Computed values

Crystal & Symmetry & Theory & Result & experimental value \\
\hline
BiScCsH & P3m1, trigonal & PET-MAD-S 1.6 (machine-learned potential) & shear modulus (Hill average) 11.75 GPa; Young's modulus (Hill average) 29.70 GPa; elastic constant C11 48.37 GPa; elastic constant C12 24.25 GPa; elastic constant C13 8.55 GPa; elastic constant C33 25.71 GPa & - \\
Lu$_5$Y$_3$O$_4$ & C2, monoclinic & SevenNet-0 (machine-learned potential) & shear modulus (Hill average) 36.54 GPa; Young's modulus (Hill average) 99.12 GPa; Poisson's ratio (Hill average) 0.356; longitudinal speed of sound in a polycrystal 4.332 km/s; transverse speed of sound in a polycrystal 2.047 km/s; elastic Debye temperature 256.4 K & - \\
Pd$_2$NbTi & P4/mmm, tetragonal & MACE-MPA-0 (machine-learned potential) & shear modulus (Hill average) 51.71 GPa; Young's modulus (Hill average) 140.8 GPa; elastic constant C11 196.3 GPa; elastic constant C12 161.4 GPa; elastic constant C13 136.0 GPa; elastic constant C33 276.1 GPa & - \\
NiSrSi & P4/nmm, tetragonal & MACE-MPA-0 (machine-learned potential) & shear modulus (Hill average) 25.05 GPa; Young's modulus (Hill average) 62.30 GPa; elastic constant C11 116.5 GPa; elastic constant C12 11.02 GPa; elastic constant C13 28.16 GPa; elastic constant C33 38.12 GPa & - \\
ordered Hg$_{0.2}$Cd$_{0.8}$Se$_{0.8}$Te$_{0.2}$ & Imm2, orthorhombic & DFT-PBEsol & shear modulus (Hill average) 14.65 GPa; Young's modulus (Hill average) 40.00 GPa; Poisson's ratio (Hill average) 0.365; longitudinal speed of sound in a polycrystal 3.341 km/s; transverse speed of sound in a polycrystal 1.540 km/s; elastic Debye temperature 167.4 K & - \\
CdSr$_2$O$_3$ & I4/mmm, tetragonal & MACE-MPA-0 (machine-learned potential) & shear modulus (Hill average) 55.83 GPa; Young's modulus (Hill average) 138.0 GPa; elastic constant C11 151.0 GPa; elastic constant C12 50.03 GPa; elastic constant C13 52.91 GPa; elastic constant C33 173.1 GPa & - \\
Li4SrN2 & I41/amd & PET-OMAD-S (machine-learned potential) & shear modulus (Hill average) 34.50 GPa; Young's modulus (Hill average) 86.03 GPa; elastic constant C11 151.6 GPa; elastic constant C12 9.85 GPa; elastic constant C13 11.30 GPa; elastic constant C33 141.6 GPa & - \\
ZnRbP & P6$_3$/mmc, hexagonal & MACE-MPA-0 (machine-learned potential) & shear modulus (Hill average) 21.93 GPa; Young's modulus (Hill average) 54.10 GPa; elastic constant C11 95.59 GPa; elastic constant C12 36.69 GPa; elastic constant C13 9.02 GPa; elastic constant C33 41.27 GPa & - \\
NiCo$_3$Fe$_2$ & C2/m, monoclinic & PET-OMat-S (machine-learned potential) & shear modulus (Hill average) 61.61 GPa; Young's modulus (Hill average) 166.0 GPa; Poisson's ratio (Hill average) 0.347; longitudinal speed of sound in a polycrystal 5.529 km/s; transverse speed of sound in a polycrystal 2.674 km/s; elastic Debye temperature 400.5 K & - \\
cubic perovskite potassium zinc trifluoride & - & DFT-PBEsol & shear modulus (Hill average) 36.64 GPa; Young's modulus (Hill average) 95.54 GPa; elastic constant C11 138.2 GPa; elastic constant C12 52.66 GPa; elastic constant C44 33.02 GPa; Poisson's ratio (Hill average) 0.304 & shear modulus = 39.2 GPa (cubic perovskite, 295 K, Hill average of measured single-crystal elastic constants, ultrasonic pulse), C11 = 134.5 GPa, C12 = 52.7 GPa, C44 = 38.1 GPa, Poisson's ratio = 0.289 (perovskite, 295 K, Hill average of measured single-crystal constants, ultrasonic pulse) \\
Ca$_2$CN$_2$BrI & Cm, monoclinic & PET-MAD-S 1.6 (machine-learned potential) & shear modulus (Hill average) 12.03 GPa; Young's modulus (Hill average) 29.79 GPa; Poisson's ratio (Hill average) 0.238; longitudinal speed of sound in a polycrystal 3.236 km/s; transverse speed of sound in a polycrystal 1.898 km/s; elastic Debye temperature 219.6 K & - \\
Ga$_2$InSi & Pmmm, orthorhombic & DFT-PBEsol & shear modulus (Hill average) 16.56 GPa; Young's modulus (Hill average) 45.45 GPa; Drude plasma energy (mean over directions) 9.550 eV; resistivity times mean free path, ρλ (mean over directions) 7.315 10⁻¹⁶ Ω m²; Poisson's ratio (Hill average) 0.372; longitudinal speed of sound in a polycrystal 3.656 km/s & - \\
CaSn2Se3 & Immm & PET-OMat-S+D3(BJ) (machine-learned potential) & shear modulus (Hill average) 27.09 GPa; Young's modulus (Hill average) 69.16 GPa; Poisson's ratio (Hill average) 0.276; longitudinal speed of sound in a polycrystal 4.043 km/s; transverse speed of sound in a polycrystal 2.248 km/s; elastic Debye temperature 249.8 K & - \\
Zn$_2$LuSbSO$_5$ & P1, triclinic & MACE-MPA-0+D3(BJ) (machine-learned potential) & shear modulus (Hill average) 59.28 GPa; Young's modulus (Hill average) 156.4 GPa; Poisson's ratio (Hill average) 0.319; longitudinal speed of sound in a polycrystal 5.686 km/s; transverse speed of sound in a polycrystal 2.929 km/s; elastic Debye temperature 415.7 K & - \\
SrHe$_2$TiF$_6$ & Fm$\bar{3}$m, cubic & DFT-PBEsol & shear modulus (Hill average) 20.25 GPa; Young's modulus (Hill average) 53.98 GPa; elastic constant C11 140.6 GPa; elastic constant C12 10.36 GPa; elastic constant C44 6.69 GPa & - \\
Er$_3$InO & Pm$\bar{3}$m & MACE-MPA-0 (machine-learned potential) & shear modulus (Hill average) 52.32 GPa; Young's modulus (Hill average) 128.1 GPa; elastic constant C11 136.3 GPa; elastic constant C12 48.14 GPa; elastic constant C44 58.68 GPa; Poisson's ratio (Hill average) 0.225 & - \\
SrPdPt2O6 & Cmmm & DFT-PBEsol & shear modulus (Hill average) 58.09 GPa; Young's modulus (Hill average) 158.4 GPa; Poisson's ratio (Hill average) 0.363; longitudinal speed of sound in a polycrystal 5.395 km/s; transverse speed of sound in a polycrystal 2.501 km/s; elastic Debye temperature 364.7 K & - \\
RhNaS$_2$ & R$\bar{3}$m, rhombohedral & PET-MAD-S 1.6 (machine-learned potential) & shear modulus (Hill average) 39.37 GPa; Young's modulus (Hill average) 99.94 GPa; elastic constant C11 158.0 GPa; elastic constant C12 50.95 GPa; elastic constant C13 43.84 GPa; elastic constant C33 86.70 GPa & - \\
CoZr$_2$Si$_2$ & Immm, orthorhombic & MACE-MPA-0 (machine-learned potential) & shear modulus (Hill average) 95.83 GPa; Young's modulus (Hill average) 237.6 GPa; Poisson's ratio (Hill average) 0.239; longitudinal speed of sound in a polycrystal 6.741 km/s; transverse speed of sound in a polycrystal 3.945 km/s; elastic Debye temperature 516.3 K & - \\
ordered Cd$_{0.25}$Zn$_{0.75}$Se$_{0.75}$Te$_{0.25}$ & R3m, rhombohedral & PET-MAD-S 1.6 (machine-learned potential) & shear modulus (Hill average) 24.00 GPa; Young's modulus (Hill average) 62.54 GPa; elastic constant C11 91.64 GPa; elastic constant C12 38.19 GPa; elastic constant C13 30.69 GPa; elastic constant C33 94.41 GPa & - \\
CsAcO2 & P63/mmc & DFT-PBEsol & shear modulus (Hill average) 25.95 GPa; Young's modulus (Hill average) 68.51 GPa; elastic constant C11 136.5 GPa; elastic constant C12 54.69 GPa; elastic constant C13 30.21 GPa & - \\
Sr$_2$BaO$_3$ & Cmcm, orthorhombic & rigid-ion Morse (force field) & shear modulus (Hill average) 32.85 GPa; Young's modulus (Hill average) 84.40 GPa; highest zone-centre vibration of the computed cell 506.5 cm⁻¹; energy of mixing from BaO and SrO in the P63/mmc structure 14.86 meV/atom; Poisson's ratio (Hill average) 0.284; longitudinal speed of sound in a polycrystal 4.482 km/s & - \\
AgCu$_2$Ni & P2/m, monoclinic & PET-OMat-S (machine-learned potential) & shear modulus (Hill average) 48.52 GPa; Young's modulus (Hill average) 130.2 GPa; highest zone-centre vibration of the computed cell 258.4 cm⁻¹; energy of mixing from NiCu3 and NiAg3 in the R-3m structure 84.96 meV/atom; Poisson's ratio (Hill average) 0.342; longitudinal speed of sound in a polycrystal 4.648 km/s & - \\
Cs2ZnCl4 & I4/mmm & PET-OMat-S (machine-learned potential) & shear modulus (Hill average) 6.59 GPa; Young's modulus (Hill average) 17.10 GPa; elastic constant C11 23.85 GPa; elastic constant C12 6.40 GPa; elastic constant C13 9.93 GPa; elastic constant C33 28.06 GPa & - \\